DFT (PBEsol) gives CeRhCd$_{2}$In$_{3}$ [P-4m2, no. 115] a net magnetization of 0.10 Bohr magnetons per atom.

DFT-LDA gives SnGe3O8 [C2/m] (-1% uniaxial strain along [001]) a harmonic mean of the directional hole effective masses of 1.306 mₑ, an energy difference ΔE with respect to the unstrained lattice of 0.552 meV atom⁻¹ and a uniaxial normal stress (compression negative) of -1.688 GPa.

DFT (PBE) gives NiSi [Pmmn, no. 59] an average volume per atom of 11.6 Å³ per atom. In the lab, NiSi (Pnma) shows a volume of 12.10 Å³/atom (diffraction).

DFT (PBEsol) predicts that PdMg$_{3}$ [Pm-3m, no. 221] has a softest optical mode frequency at q = 0 (negative if unstable) of 122.0 cm-1.

WC gives Fe$_{2}$Co$_{6}$NiSi$_{3}$ [I4/mmm, no. 139] ([100] axis strained uniaxially by +2%) a net magnetization of 1.00 Bohr magnetons per atom.

PET-OMat-S (machine-learned potential) gives trigonal Te (remark: without LO-TO splitting) a highest Γ-point phonon frequency of 132 cm-1. In experiments on it, the highest zone-centre phonon is 142 cm⁻¹ (crystalline tellurium, Raman scattering).

RPBE gives NbP [I4$_{1}$md, no. 109] (-3% (110) biaxial strain) a softest optical mode frequency at q = 0 (negative if unstable) of 184.8 cm-1.

PET-OMAD-S (machine-learned potential) predicts that InS [Fm-3m] (remark: doubtful: it includes the strain energy of another functional's geometry) has a ΔE (vs. P-6m2 phase) of 62.86 meV atom⁻¹.

revPBE predicts that Cu2O [Pn-3m] (+4.5% shear strain between [001] and [110]) (remark: without LO-TO splitting) has a highest Γ-point phonon frequency of 598 cm-1. As measured, unstrained Cu2O (Pn-3m) has a highest zone-centre phonon of 79 meV (Γ4- (Γ15-) mode).

PET-OMat-S (machine-learned potential) gives ZrTaC$_{2}$ [P4/mmm, no. 123] an average volume per atom of 12.0 Å³ per atom.

PET-MAD-S 1.6 (machine-learned potential) predicts that CuSnAl [Fmmm, no. 69] has a softest optical mode frequency at q = 0 (negative if unstable) of 76.59 cm-1.

MACE-MPA-0 (machine-learned potential) predicts that Al$_{2}$AsSb [R3m, no. 160] (+1.5% biaxial strain in (0001), no Poisson relaxation) has an energy difference ΔE with respect to the unstrained lattice of 4.971 meV atom⁻¹ and an average in-plane stress (tensile positive) of 1.934 GPa.

RPBE predicts that Li3Cu3PAs [P3m1] (-1% uniaxial strain along [1-100]) has a calculated bandgap energy of 0.00 eV.

DFT (PBE) gives CdHgZn$_{2}$S$_{4}$ [P3m1, no. 156] a heat of formation of -0.56 eV atom⁻¹.

HSE06+D3(BJ)-ATM gives In$_{2}$GaAlS$_{6}$ [R3, no. 146] (R3 ordered phase, 50% dissimilar pairs) a calculated bandgap energy of 2.01 eV.

DFT (PBE) predicts that Li$_{2}$Cu$_{4}$BiAsO$_{8}$ [P4mm, no. 99] has an average volume per atom of 12.6 Å³ per atom.

DFT (PBEsol) predicts that TiTa$_{4}$VC$_{4}$ [C2/m, no. 12] (-1% (001) biaxial strain) has a largest Ti–ligand distance in the first coordination shell of 2.162 Å and a (001) out-of-plane strain of 0.619 %.

r2SCAN meta-GGA gives Pb2HfSnO6 [Pmm2] a calculated E$_{g}$ (direct) of 3.083 eV.

AM05 gives A15 Nb$_{3}$Al an average volume per atom of 17.2 Å³ per atom.

DFT (PBE) predicts that L10 FePd [P4/mmm] has a DOS near E$_{F}$ (about ±0.2 eV) of 0.615 states/eV per atom, a DOS spin polarization near E$_{F}$ of -57.30 % and a largest single-site spin moment (m$_{max}$) of 2.860 μB. As measured, it has an ordered moment of 3.01 μB (for Fe, extrapolated from room temperature to 0 K, by neutron diffraction).

DFT-LDA gives SrCo$_{2}$Ge$_{2}$ [I4/mmm, no. 139] a DOS near E$_{F}$ (about ±0.2 eV) of 0.469 states/eV per atom.

PET-OMat-S (machine-learned potential) gives Hf3TiN4 [Imm2] a heat of formation of -1.73 eV atom⁻¹.

PET-OMat-S (machine-learned potential) gives Si$_{4}$GeSn$_{3}$ [P2, no. 3] an average volume per atom of 26.2 Å³ per atom.

PBE+D3(BJ) predicts that In$_{3}$GaTe$_{4}$ [Pm, no. 6] has an average volume per atom of 33.7 Å³ per atom.